## orthorhombic MoW3Te8 (Imm2, orthorhombic), -0.75% uniaxial deformation along [001]
rev-vdW-DF2 results
lattice constant a: 3.541 Å
lattice constant b: 28.23 Å
lattice constant c: 6.078 Å
density: 9.119 g/cm³
mean distance to the nearest neighbour: 2.730 Å
shortest distance from Te to its first shell of neighbours: 2.728 Å

## orthorhombic In2GaAl2Sb5 (Imm2, orthorhombic)
PET-OMat-S (machine-learned potential) results
lowest optical phonon at the zone centre (negative if imaginary): 37.93 cm⁻¹

## Mg3ZnO4 (Pm-3m)
PET-OMAD-S (machine-learned potential) results
bulk modulus: 173 GPa

## tetragonal Pb2ScNbO6 (P4/mmm, tetragonal)
PBE results
remark: doubtful
hole mass (harmonic mean over directions): 0.493 m_e

## rhombohedral In2GaAlO6 (R3, rhombohedral), -3% uniaxial deformation along [11-20]
PBEsol results
calculated smallest direct gap: 2.168 eV

## VZrSe4, freestanding sheet, under an in-plane biaxial strain of +3.6%
PBEsol results
density of states within about 0.2 eV of the Fermi level: 0.669 states/eV per atom
spin polarisation near the Fermi level: 89.40 %
largest spin moment on one atom: 1.195 μB

## monoclinic AuAg9InGe (Pm, monoclinic), with the lattice vectors of AuAg9InSn
vdW-DF-cx results
calculated band gap: 0.0 eV

## orthorhombic Pb2SnTiS6 (Amm2, orthorhombic), at 4 GPa
LAK results
remark: doubtful: the gap is so narrow that the bands may be crossed or inverted
calculated smallest direct gap: 0.906 eV

## hexagonal FeBC (P63mc, hexagonal), with the lattice vectors of OsBC
LAK results
density of states within about 0.2 eV of the Fermi level: 0.142 states/eV per atom
spin polarisation near the Fermi level: -85.60 %
largest spin moment on one atom: 3.085 μB

## tetragonal TaTiO4 (P-421m, tetragonal)
PET-OMat-S (machine-learned potential) results
shear modulus (Hill average): 90.24 GPa
Young's modulus (Hill average): 236.2 GPa
elastic constant C11: 264.6 GPa
elastic constant C12: 199.0 GPa
elastic constant C13: 141.8 GPa
elastic constant C33: 356.6 GPa

## TiSnSe4 (P3m1)
HSE06 results
remark: doubtful: the step to a band edge, which was taken from another method's bands, may not hold here
calculated band gap: 0.6 eV

## ScHf5 (P-62m)
PBE results
density of states within about 0.2 eV of the Fermi level: 0.680 states/eV per atom

## orthorhombic SnSiO4 (Cmmm, orthorhombic), ε_biax = +1.6% in the (100) plane
LDA results
energy relative to the unstrained cell: 8.267 meV/atom
mean in-plane stress, positive in tension: 8.302 GPa

## monoclinic NaCrO2 (C2/m, monoclinic), -1.5% uniaxial deformation along [001]
PBEsol results
hole mass (harmonic mean over directions): 2.293 m_e
largest spin moment on one atom: 2.684 μB
energy relative to the unstrained cell: 1.485 meV/atom
uniaxial stress, positive in tension: -2.942 GPa

## In2TeSe, freestanding sheet, uniaxial strain of -2% in the sheet plane, transverse to the shortest primitive vector
PBEsol results
remark: without LO-TO splitting
highest zone-center phonon frequency: 215 cm⁻¹

## cubic Cs2PbSnBr6 (Fm-3m, cubic), +1.6% uniaxial deformation along [001], cell otherwise fixed
revTPSS results
mean electron effective mass: 0.19 electron masses

## orthorhombic Pb3SnTi2O9 (Pmm2, orthorhombic)
LDA+U results
remark: doubtful
hole mass (harmonic mean over directions): 0.542 m_e

## α-ZnSO4, -1.6% uniaxial deformation along [010]
PBEsol results
lattice constant b: 6.571 Å
mean distance to the nearest neighbour: 1.567 Å
shortest distance from S to its first shell of neighbours: 1.473 Å
longest distance from S to its first shell of neighbours: 1.517 Å
measured: ZnSO4 (Pnma): a = 8.588, b = 6.74, c = 4.77 Å (298 K, X-ray powder diffraction, on the paper's own axes)

## Ti5VO10 (Amm2)
MACE-MPA-0 (machine-learned potential) results
volume: 12 Å³ per atom

## orthorhombic B2NP (Cmm2, orthorhombic)
HSE06@PBE results
calculated band gap: 1.2 eV

## tetragonal Sb2PAs (P-4m2, tetragonal)
HSE06 results
calculated band gap: 0.0 eV

## tetragonal RhNiAl2 (P4/mmm, tetragonal)
PBEsol results
bulk modulus: 191 GPa

## Ta3As5 (Pmmm)
revTPSS results
volume: 17 Å³ per atom

## hexagonal Pd2Ge (P63/mmc, hexagonal)
AM05 results
calculated band gap: 0.0 eV